Calculations on orthorhombic ZnS in #55 with HSE yield a calculated smallest direct gap of 3.47 eV. In experiments on ZnS (sphalerite, F-43m), the band gap is 3.7 eV (0 K).

With HSE, we obtain for WO3 in P4/nmm a calculated smallest direct gap of 1.74 eV. When WO3 (P21/c) is measured, the smallest direct gap is 3.5 eV (direct optical gap, photoelectrochemical).

Calculations on trigonal PbGe$_2$O$_6$ in #162 with HSE yield a calculated smallest direct gap of 1.74 eV and a calculated fundamental gap including spin–orbit effects of 1.68 eV.

Calculations on K2La2ZrO6 in Cmcm with HSE yield a calculated smallest direct gap of 5.17 eV and a calculated fundamental gap including spin–orbit effects of 5.16 eV.

With HSE, we obtain for α-cristobalite SiO$_2$ a calculated smallest direct gap of 7.50 eV. Experimentally, SiO2 (P42/mnm) has an optical gap of 8.75 eV (single crystal, 290 K, optical absorption threshold).

Calculations on monoclinic PbYTaO$_6$ in #14 with r²SCAN yield a calculated smallest direct gap of 2.08 eV.

With r²SCAN, we obtain for palmierite-type Ba$_3$Nb$_2$O$_8$ a calculated smallest direct gap of 5.40 eV.

With HSE, we obtain for tetragonal Cd$_4$OS$_3$ in #121 a calculated smallest direct gap of 1.59 eV and a calculated fundamental gap including spin–orbit effects of 1.58 eV.

With HSE, we obtain for orthorhombic HgCd$_2$ZnS$_4$ in #31 a calculated smallest direct gap of 1.90 eV and a calculated fundamental gap including spin–orbit effects of 1.89 eV.

With HSE, we obtain for rocksaline MgMoN$_2$ a calculated smallest direct gap of 2.38 eV.

With HSE, we obtain for tetragonal Hg$_5$Al$_2$Te$_8$ in #119 a calculated smallest direct gap of 1.12 eV and a calculated fundamental gap including spin–orbit effects of 0.84 eV.

Calculations on BaSr2Cu2Sc2O5S2 in I4/mmm with HSE yield a calculated smallest direct gap of 3.19 eV and a calculated fundamental gap including spin–orbit effects of 3.18 eV. In the lab, BaSr2Cu2Sc2O5S2 (alloy, I4/mmm) shows a band gap of 3.21 eV (diffuse reflectance).

Calculations on cubic HgGa$_2$O$_4$ in #227 with HSE yield a calculated smallest direct gap of 2.25 eV and a calculated fundamental gap including spin–orbit effects of 2.16 eV.

With HSE, we obtain for BeGa2GeN4 in Pmn21 a calculated smallest direct gap of 4.00 eV and a calculated fundamental gap including spin–orbit effects of 4.00 eV.

With HSE, we obtain for trigonal BeGeN$_2$ in #156 a calculated smallest direct gap of 5.29 eV and a calculated fundamental gap including spin–orbit effects of 3.62 eV. Experimentally, BeGeN2 (Pmc21) has a band gap of 4.9 eV (powder, diffuse reflectance).

With HSE, we obtain for Tl3Sr2YO8 in P21/m a calculated smallest direct gap of 2.05 eV.

With r2SCAN+U, we obtain for orthorhombic Ba$_2$CuO$_3$ in #71 a calculated smallest direct gap of 1.54 eV.

Calculations on HP3-SiS$_2$ with HSE yield a calculated smallest direct gap of 4.32 eV.

With HSE, we obtain for tetragonal BaSrPbTiO$_6$ in #82 a calculated smallest direct gap of 3.06 eV and a calculated fundamental gap including spin–orbit effects of 3.08 eV.

With HSE, we obtain for tetragonal CsK$_3$Ge$_9$ in #107 a calculated smallest direct gap of 1.66 eV.

Calculations on rhombohedral MgVO$_2$ in #166 with HSE yield a calculated smallest direct gap of 3.53 eV.

With r²SCAN, we obtain for Hf2SnO6 in P42/mnm a calculated smallest direct gap of 3.58 eV.

Calculations on monoclinic Ge$_2$Si$_2$O$_7$ in #15 with HSE yield a calculated smallest direct gap of 6.11 eV and a calculated fundamental gap including spin–orbit effects of 6.07 eV.

With r²SCAN, we obtain for tetragonal Mg$_2$SnO$_4$ in #91 a calculated smallest direct gap of 3.87 eV.

With r²SCAN, we obtain for tetragonal Sr$_2$MgMn$_2$As$_2$O$_2$ in #139 a calculated smallest direct gap of 1.09 eV.

With r²SCAN, we obtain for Sr2BeSi2O7 in P-421m a calculated smallest direct gap of 5.90 eV.

With r2SCAN+rVV10, we obtain for hexagonal Ba$_5$Sb$_3$Br in #193 a calculated smallest direct gap of 0.48 eV.

Calculations on V2SiO4 in Fd-3m with HSE yield a calculated smallest direct gap of 3.08 eV.

Calculations on hexagonal LuYO$_3$ in #194 with HSE yield a calculated smallest direct gap of 4.81 eV.

Calculations on Ca2HfSnO6 in P21/c with HSE yield a calculated smallest direct gap of 6.20 eV and a calculated fundamental gap including spin–orbit effects of 6.10 eV.

Calculations on orthorhombic Mg$_2$NiO$_4$ in #65 with HSE yield a calculated smallest direct gap of 3.27 eV.

Calculations on cubic Ba$_2$PbTiO$_6$ in #225 with HSE yield a calculated smallest direct gap of 3.00 eV and a calculated fundamental gap including spin–orbit effects of 2.97 eV.